At the r2SCAN+U level, ZnMnTa2O8 in C2, #5 shows a net magnetic moment μ of 0.2 μB/atom.

At the r2SCAN level, Cs2MgSn in Cmcm shows a calculated direct gap Eg^dir of 0.54 eV and a bandgap calculated with spin–orbit coupling (SOC) of 0.55 eV.

At the r2SCAN level, NaTl2 in I4/mmm, #139 shows a mean net atomic charge of Na from Bader analysis of 0.78 e and a mean net atomic charge of Tl from Bader analysis of -0.39 e.

According to r2SCAN, Ca3La in P4/nmm, #129 has a formation energy from the elements of 0.0 eV atom⁻¹.

At the r2SCAN level, TiTaSi in Fddd, #70 shows a formation energy from the elements of -0.7 eV atom⁻¹.

At the r2SCAN level, AgGe2BO6 in C2/c shows a cell volume per atom of 13 Å^3/atom.

At the r2SCAN level, Y3Au2Ga7 in Cmmm shows a Re εr at 633 nm wavelength of -4.9 and an optical dielectric constant (imaginary part, 633 nm) of 23.

According to r2SCAN, AlN in R3m, #160 has a B0 of 210 GPa. Measurements on AlN (wurtzite, P63mc) find a bulk modulus of 207.9 GPa.

According to r2SCAN, LaAu3Si2 in C2/m, #12 (remark: metallic, and in good metals electrons carry most of the heat) has a bulk modulus divided by modulus of rigidity of 3.22, a longitudinal sound velocity vL of 3.52 km/s, a shear-wave speed cs of 1.65 km/s, a Debye sound velocity vD of 1.86 km/s, a Debye characteristic temperature of 205 K and a κL,min of 0.52 W/(m K).

According to r2SCAN, TaIr4Al5 in P4/mmm, #123 has a modulus of elasticity in shear of 128 GPa, an elastic modulus (E) of 323 GPa, a Poisson's ratio ν of 0.26, a density of 12.8 g/cc, an inverse volume compressibility of 225 GPa and a universal anisotropic index of 0.17.

At the r2SCAN+rVV10 level, K2HfCl8 in C2/m, #12 shows a K 3p PDOS per atom integrated over occupied states of 6.0, a mean energy of the filled potassium 3p states measured from the valence band edge of -11.45 eV, a Hf 5d PDOS per atom integrated over occupied states of 2.4, a Cl 3p PDOS per atom integrated over occupied states of 5.4 and a mean energy of the filled chlorine 3p states measured from the valence band edge of -1.51 eV.

According to r2SCAN shifted to the HSE06 gap, Eu5(BO3)3F in Pnma, #62 has an index of refraction for a-polarized light (589 nm) of 2.07, a refractive index along the b axis at 589 nm of 2.03 and a refractive index along the c axis at 589 nm of 2.01.

At the r2SCAN+rVV10 shifted to the HSE06 gap level, Rb2Ho2PaSe6 in C2/m shows a refractive index along c* at a wavelength of 589 nm of 2.14, a refractive index along the b axis at 589 nm of 2.46 and an index of refraction for a-polarized light (589 nm) of 2.46.

According to r2SCAN + spin-orbit coupling, NaUO3Cl in P21/m, #11 has a valence-band spin splitting of 0.00 meV, a coefficient α of the SOC-induced valence-band spin splitting of 0.00 eV Å, a magnitude of the conduction-band spin splitting of 0.00 meV and a k-linear conduction-band spin-splitting coefficient of 0.00 eV Å.

According to r2SCAN+rVV10, CsNa2BSeS2 in Pmmn, #59 has an electron effective mass m* of 1.80 m₀.

At the r2SCAN level, ScMg2Pd3 in Cmmm, #65 shows an imaginary part of the dielectric constant due to interband transitions at 0.5 eV of 74, an imaginary part of the dielectric constant due to interband transitions at 0.75 eV of 44, an imaginary part of the dielectric constant due to interband transitions at 1 eV of 28, an imaginary part of the dielectric constant due to interband transitions at 1.25 eV of 19, an imaginary part of the dielectric constant due to interband transitions at 1.5 eV of 13 and an imaginary part of the dielectric constant due to interband transitions at 2 eV of 8.7.